Computed values

r²SCAN+rVV10 run on Y3PdNiCuAl3 (P3), neutral Y vacancy, 27-atom cell, from the pure elements finished: formation energy = 3.64 eV
LDA run on Zr4N3 (#139), neutral interstitial N, N-rich limit, 35-atom supercell (remark: doubtful: it includes the strain energy of another functional's geometry) finished: formation energy = -4.71 eV
HSE06 run on Pt2Cu (Cmcm), (001) surface, 5.8 Å film finished: density of states within about 0.2 eV of the Fermi level = 0.561 states/eV per atom
r2SCAN run on MoTa3 (#129), (101) surface plane, 9.4 Å thick film finished: density of states within about 0.2 eV of the Fermi level = 0.893 states/eV per atom
LDA run on SnPt2S4Se2 (P3m1), neutral S vacancy (site 4 of 4), 36-atom cell, from the pure elements (remark: doubtful: it includes the strain energy of another functional's geometry) finished: formation energy = 2.47 eV
LDA run on GaIn5Zn2Sr2 (#38) (remark: doubtful: it includes the strain energy of another functional's geometry) finished: energy of mixing from SrZnIn3 and SrZnGa3 in the I4mm structure = 0.239 meV/atom
PBEsol run on CdCsAs, slab model of the (100) surface, ca. 9 Å thick, in the ordered crystal's own setting, outermost As sites occupied by P finished: ionization potential = 2.83 eV
r²SCAN+D3(BJ)-ATM run on ZnRh5 (#123), (101) surface plane, 10.5 Å thick film finished: surface energy = 2.58 J/m²
HISS run on Ni4PtFe3 (#166), neutral Fe-on-Pt antisite defect, 32-atom supercell (remark: doubtful: the cells may be in different spin or electronic states, so their differences needn't come from the stated change) finished: density of states within about 0.4 eV of the Fermi level = 0.244 states/eV per atom, spin polarisation near the Fermi level = -29.96 %, net spin moment of the cell = 54.77 μB, largest spin moment on one atom = 3.345 μB
r2SCAN run on AlGaFe2 (#225) finished: density of states within about 0.4 eV of the Fermi level = 1.089 states/eV per atom, spin polarisation near the Fermi level = -71.49 %, largest spin moment on one atom = 2.362 μB
CHGNet 0.3.0 (machine-learned potential) run on MnSc2MgO6 (#148) finished: elastic constant C44 = 49.28 GPa, Poisson's ratio (Hill average) = 0.287, longitudinal speed of sound in a polycrystal = 6.988 km/s, transverse speed of sound in a polycrystal = 3.820 km/s, elastic Debye temperature = 569.7 K
optB88-vdW run on WBa2O5 (#62), Pb substitutional on W, on 1 of 4 sublattice sites finished: computed widest gap near the Fermi level = 1.435 eV, computed gap between filled and empty levels = 1.435 eV [expt.: undoped WBa2O5 (Pnma): band gap = 3.9 eV (powder, UV-vis diffuse reflectance)]